compound  symmetry  case  theory  remark  result  experiment
Sn$_2$Si$_4$C$_5$Ge  P3m1, No. 156  -  r²SCAN+rVV10  -  V/N 14 Å3/atom  -
Sc$_2$GaAlO$_6$  P$\bar{6}$m2, No. 187  uniaxial strain ε = +2.4% along [11$\bar{2}$0]  PBEsol  -  E$_{strained}$ − E$_{unstrained}$ 3.794 meV per atom; uniaxial tensile stress (negative in compression) 4.878 GPa  -
CdCoS₂  R3m  -  PBEsol  -  DOS within ~0.2 eV of E$_F$ 0.566 states/eV per atom; average Fermi velocity 3.088 10⁵ m/s; near-E$_F$ spin polarization -4.36 %; largest on-site spin moment 1.449 μB  -
CaAl2ZrO6  R32  -  PBEsol  -  reciprocal of the direction-averaged inverse hole effective mass 0.969 m_e  -
Zr$_2$FeBiTe$_2$  P$\bar{4}$m2, No. 115  +3% (001) biaxial strain, out-of-plane dimension fixed  PBEsol  -  average nearest-neighbor distance 2.969 Å; shortest Te–neighbor distance in the first coordination shell 3.025 Å; longest Te–neighbour distance in the first coordination sphere 3.158 Å  -
ZrGeO4  I-4m2  -  rigid-ion Morse (force field)  doubtful: it relaxed to a cell whose proportions differ from the given one's by over 8%  elastic tensor component C$_{44}$ 60.74 GPa; ν$_H$ 0.331; longitudinal sound velocity v$_l$ (polycrystalline) 7.997 km/s; shear sound speed (polycrystalline) 4.019 km/s; θ$_D$ from the mean sound velocity 581.1 K  -
MnPt$_6$Ni$_5$  P4/mmm, No. 123  +2% (001) biaxial strain, out-of-plane dimension fixed  PBE  doubtful  E$_{strained}$ − E$_{unstrained}$ 13.81 meV per atom  -
W3Mo  C2/m  R-3m order  PBEsol  -  V/N 16 Å3/atom  -
Bi$_2$FeAlO$_6$  C2/m, No. 12  at 8 GPa  HSE03  -  calculated energy band gap 0.0 eV  -
Al$_3$NP$_2$  P3m1, No. 156  -  r2SCAN  -  G$_H$ 55.06 GPa; Hill Young's modulus E$_H$ 141.2 GPa; elastic tensor component C$_{11}$ 176.5 GPa; elastic tensor component C$_{12}$ 69.59 GPa; elastic tensor component C$_{13}$ 58.30 GPa  -
SnPtS4  P2/m  on the lattice of TiPtS4  r²SCAN+rVV10  -  reciprocal of the direction-averaged inverse hole effective mass 0.686 m_e  -
CoPd3  Pm-3m  at 4 GPa  PBEsol  -  net spin moment 0.8 μB per atom  CoPd3 (phase not stated) at ambient pressure: saturation moment per atom 0.84 μB
Mg2ZnO3  P-3m1  +1% uniaxial strain along [0001]  LDA  -  reciprocal of the direction-averaged inverse hole effective mass 1.062 m_e  -
BaPbZr$_2$O$_6$  Pmm2, No. 25  +3% (001) biaxial strain, out-of-plane dimension fixed  HSE06@PBE  -  calculated direct band gap 4.598 eV  -
4H hexagonal Ag  -  shear strain of +6.75% between the [1$\bar{1}$00] and [0001] directions  PBE  -  average nearest-neighbor distance 2.877 Å; shortest Ag–neighbor distance in the first coordination shell 2.871 Å; longest Ag–neighbour distance in the first coordination sphere 3.065 Å  -
NaAlSi  P4/nmm  -  r2SCAN  -  V/N 21 Å3/atom  volume 21.03 Å³/atom (diffraction)
SbY$_3$O$_6$  R3, No. 146  -  PBEsol  doubtful  CBM effective mass 1.70 m_e  -
Cd$_2$SeTe  Cm, No. 8  -  PBEsol  -  V/N 31 Å3/atom  -
WMoN$_2$  P3m1, No. 156  -  PET-OMAD-S (machine-learned potential)  -  bulk modulus K 359 GPa  -
cubic perovskite BaRuO3  Pm-3m  at 2 GPa  PET-OMat-S (machine-learned potential)  -  V/N 13 Å3/atom  BaRuO3 (R-3m) at ambient pressure: volume 13.78 Å³/atom (diffraction)
Zr2S3Se  -  sheet  r²SCAN+rVV10  -  IP 6.5 eV  -
SbNbS$_4$  Cmmm, No. 65  -  SevenNet-0 (machine-learned potential)  -  V/N 24 Å3/atom  -
BiSbTe$_3$  -  nanosheet, in-plane ε$_{xx}$ = ε$_{yy}$ = +1.5%  WC  -  calculated direct band gap 0.985 eV  -
ScGaN$_2$  R$\bar{3}$m, No. 166  (10$\bar{1}$0)-plane biaxial strain: +0.5%  PBE  -  E$_{strained}$ − E$_{unstrained}$ 0.517 meV per atom; average in-plane stress (tensile positive) 1.694 GPa  -
Ti$_3$NbC$_4$  P$\bar{4}$3m, No. 215  +2% [110] uniaxial strain, lateral dimensions fixed  LDA  -  DOS within ~0.2 eV of E$_F$ 0.417 states/eV per atom; E$_{strained}$ − E$_{unstrained}$ 4.152 meV per atom; uniaxial tensile stress (negative in compression) 5.121 GPa  -
CdZn$_7$S$_8$  P3m1, No. 156  -  r2SCAN  -  ε$_s$ 9  -
Na$_2$CaFeF$_7$  Ima2, No. 46  -  r2SCAN  -  net spin moment 0.5 μB per atom  -
CoPt$_3$Cu$_3$  Imm2, No. 44  (001)-plane biaxial strain: +2.25%  PBE  -  DOS within ~0.2 eV of E$_F$ 1.158 states/eV per atom; near-E$_F$ spin polarization -43.48 %; largest on-site spin moment 1.821 μB  -
Pb5C3Ge2  P3m1  -  PET-MAD-S 1.6 (machine-learned potential)  -  elastic tensor component C$_{11}$ 65.47 GPa; elastic tensor component C$_{12}$ 33.01 GPa; elastic tensor component C$_{13}$ 16.91 GPa; elastic tensor component C$_{33}$ 30.41 GPa; elastic tensor component C$_{44}$ -1.25 GPa  -
W$_4$Se$_7$Te  P3m1, No. 156  (0001)-plane biaxial strain: -1.5%  GFN1-xTB (tight binding)  -  reciprocal of the direction-averaged inverse hole effective mass 0.694 m_e; E$_{strained}$ − E$_{unstrained}$ 5.495 meV per atom; average in-plane stress (tensile positive) -3.217 GPa  -
SnSiGe$_2$  P3m1, No. 156  (0001)-plane biaxial strain: +1%  PET-OMAD-S (machine-learned potential)  without LO-TO splitting  highest Γ-point phonon frequency 341 cm⁻¹  -
FeIr6Pt  P4/mmm  -  MACE-MPA-0 (machine-learned potential)  -  elastic tensor component C$_{44}$ 207.4 GPa  -